First-principles data

CaZrN2 [R-3m], neutral N vacancy | r²SCAN | change in net spin moment caused by a single vacancy: 0.00 μ_B
Ba5Ru8O28 [C2/m] | r²SCAN | mass density: 5.14 g/cm³ | energy above the lowest-energy combination of other phases: 26 meV/atom | cohesive energy per atom: 5.02 eV per atom
CuBS2 [I-42d], Be on B's site | the study of a defect (r2SCAN+rVV10, against HSE06's band edges) | defect formation energy at mid-gap under the most favorable growth conditions: -0.32 eV
hexagonal chromium disilicide | r²SCAN | mass density: 5.17 g/cm³ | energy above the lowest-energy combination of other phases: 21 meV/atom | cohesive energy per atom: 4.52 eV per atom [lab value: density 4.99 g/cm³ (298 K, X-ray density)]
Nb8Hf8CsSi16Sb9Te7 [Cm] | r2SCAN+rVV10 | mean atomic volume: 22.8 Å^3/atom
Sr2CO4 [Pnma], (111) surface | band alignment in G0W0 (on r2SCAN's bands) (remark: about 0.4 eV less on a face of like energy) | ionisation energy of the most stable surface (G₀W₀): 7.00 eV | G0W0 electron affinity of the most stable surface: -1.48 eV
ThMgSbN [P4/nmm] | r2SCAN, harmonic | r2SCAN frequency of the lowest optical mode at Γ (negative values denote imaginary frequencies): 49 1/cm | highest Γ-point phonon frequency without LO-TO splitting (r2SCAN): 488 1/cm | lowest wavenumber of the cell-doubling phonons calculated with r2SCAN (negative if imaginary): 26 1/cm | softest unstable phonon frequency calculated with the r2SCAN functional (negative, or 0 if there is none): 0 1/cm | r²SCAN maximum phonon frequency ω_max: 602 1/cm | mean phonon wavenumber at the r²SCAN level: 220 1/cm
AcAgO3 [Pnma] | r²SCAN | mass density: 8.33 g/cm³ | energy above the lowest-energy combination of other phases: 54 meV/atom | cohesive energy per atom: 4.92 eV per atom
Ca7Ta16TeO48 [I-42m] | a learned potential, harmonic, on a structure that the potential relaxed and DFT didn't | frequency of the softest zone-centre optic mode with a machine-learning interatomic potential (negative when imaginary): -75 1/cm | ML-potential frequency of the top Gamma-point phonon excluding the LO shift: 961 1/cm | lowest vibrational wavenumber among modes that double the unit cell (machine-learned force field, negative when imaginary): -67 1/cm | most negative phonon frequency (MLIP, 0 if no imaginary modes): -75 1/cm | highest phonon frequency from a machine-learned interatomic potential: 961 1/cm
Tl2VO8As [Amm2] | r2SCAN+rVV10 | net magnetic moment μ: 0.00 μB/atom
TiBaTeO6 [P312], V_O | the study of a defect in HSE06 (with r2SCAN's lattice and size correction) | E_C − E_D (HSE06): 1.83 eV | HSE06-calculated depth of the deepest anion vacancy defect level, measured from the nearer of the VBM and CBM: 1.83 eV
CrTa3C4 [Pm-3m] | r²SCAN | E_f: -0.51 eV per atom
NiPd2Te2 [C2], (001) surface | RPBE | E_ad of O using RPBE: 2.08 eV | ΔE_OOH* (RPBE): 4.36 eV | DFT-RPBE adsorption energy of atomic oxygen minus that of OOH: -2.28 eV
β-lead(II) oxide [Pbcm], (100) slab | r²SCAN | E_vac − E_VBM: 4.94 eV
HfSr2O4 [Pbam] | r²SCAN | modulus of rigidity (G): 63 GPa | modulus of elasticity: 161 GPa
Sr2Nb2O7 (strontium pyroniobate) [Cmcm], no spin | r²SCAN | mean atomic volume: 14.0 Å^3/atom [lab value: Sr2Nb2O7 (Cmc21): volume 13.58 Å³/atom (diffraction)]
Al2ZnMgAs2Te2 [P-421m] | r²SCAN | mass density: 4.27 g/cm³ | energy above the lowest-energy combination of other phases: 81 meV/atom | cohesive energy per atom: 3.22 eV per atom
Al4Gd2CaSiO12 [I41/acd] | r²SCAN (remark: the magnetic order is undecided) | net magnetic moment μ: 0.00 μB/atom
Ti2VBC2 [Cmcm] | r²SCAN | net magnetic moment μ: 0.00 μB/atom
WSc6O12 [R-3], (0001) slab | band alignment in G0W0 (on r2SCAN's bands) | E_vac − E_VBM at the G0W0 level: 8.08 eV
NbSi2 (niobium disilicide) [Cmcm] | r²SCAN | net magnetic moment μ: 0.00 μB/atom
Mo6Nb2HgP4Se8 [P-6m2], no spin | r2SCAN+rVV10 | mean atomic volume: 21.9 Å^3/atom
Tl2Ba5Mn5S12O48 [P1], (110) slab | r2SCAN+U | E_surf: 0.49 J m-2
Nb2HfC2 [Immm], V_C^{×}, C-rich | r²SCAN | formation energy: 2.60 eV
Zn2Cu3Pd [C2], no spin | r²SCAN | mean atomic volume: 12.7 Å^3/atom
Sc2NSe [R-3m] | r²SCAN | bulk modulus: 134 GPa
In7Cl9 [Pa-3], (210) surface | r2SCAN+rVV10 | E_surf: 0.25 J m-2
AuCd2Ag8GdGe4Te8Se8 [C2] | r2SCAN+rVV10 | E_f: -0.28 eV per atom
CoTe2 [P-3m1] | r2SCAN+rVV10 | modulus of rigidity (G): 25 GPa | modulus of elasticity: 65 GPa
BiAc3S3 [R3c] | r2SCAN+rVV10 | mean atomic volume: 29.1 Å^3/atom
Nb2B2As [Pmmn] | r²SCAN | net magnetic moment μ: 0.00 μB/atom
K2NaY2As3O12 [I41/acd], Ca_Y | the study of a defect (r2SCAN, against HSE06's band edges, with one trapped carrier's self-interaction removed) | defect formation energy at mid-gap under the most favorable growth conditions: 0.54 eV